First-principles data

dinickel nitride (Ni2N) in P4/mmm, (110) slab by DFT-r2SCAN (remark: on (110), O next to Ni, H to N) → adsorption energy ΔE_ads of H2O dissociated into neighboring fragments, calculated with r2SCAN -0.07 eV
chalcopyrite magnesium silicon diphosphide in I-42d by QSGW → calculated bandgap 2.6 eV [expt.: band gap = 2.34 eV (chalcopyrite, UV-vis-NIR transmittance)]
TmAgTe2 in P-421m, neutral v_Te defect, Te-rich growth conditions by r2SCAN+rVV10 → formation energy E_f 3.0 eV
Zn3Sb2O8 in C2/c by DFT-r2SCAN → theoretical density 5.96 g/cm³, energy relative to the most stable decomposition products 11 meV/atom, energy of cohesion 4.09 eV atom⁻¹
Cs2Zn3SnP4 in Ibam by DFT-HSE06 → calculated smallest direct gap 1.03 eV, calculated SOC-corrected band gap 0.92 eV
(0001) Zr10Sn7 surface in P-31m by the study of adsorption in HSE06+D4 (starting from r2SCAN's structures) → energy of adsorption of hydrogen from D4-corrected HSE06 -1.21 eV
Be7PbSn8As16 in I-4 by r2SCANh → calculated bandgap 0.0 eV
Rb2PdS8 in I41/acd by r2SCAN+rVV10 → E_form -0.5 eV atom⁻¹
ordered Mg0.5Cd0.5Se in P-4m2, Li_Mg defect by the study of a defect (r2SCAN+rVV10, along one configuration coordinate) → Huang-Rhys factor of the defect 18.8, width of the acceptor-related luminescence band at room temperature 0.38 eV
CaFe2P2 in I4/mmm by r2SCAN+rVV10 → theoretical density 4.53 g/cm³, energy relative to the most stable decomposition products -36 meV/atom, energy of cohesion 4.59 eV atom⁻¹, DOS at the Fermi level 0.10 per eV per atom
Hf3Nb2Ga3 in P63/mcm by DFT-r2SCAN → mean atomic volume 18 Å^3/atom [expt.: volume = 18.30 Å³/atom (diffraction)]
ZnAlAsSe in R3m, Bi_Se defect by r2SCAN, against HSE06's band edges → acceptor level position above E_v 0.91 eV, ionization energy of the deepest defect level, measured from the nearer band edge 0.91 eV
Sc3CP in Cmcm by DFT-r2SCAN → shear modulus μ 77 GPa, Young's modulus 188 GPa
YPt2Sn in P63/mmc by r2SCAN+rVV10 → incompressibility 147 GPa
Ba2YTi3O8 in P4/mmm by DFT-r2SCAN → shear modulus μ 96 GPa, Young's modulus 240 GPa
LaMg4Cu2 in P42/mnm by DFT-r2SCAN → average formation energy E_f for a vacancy set 1.28 eV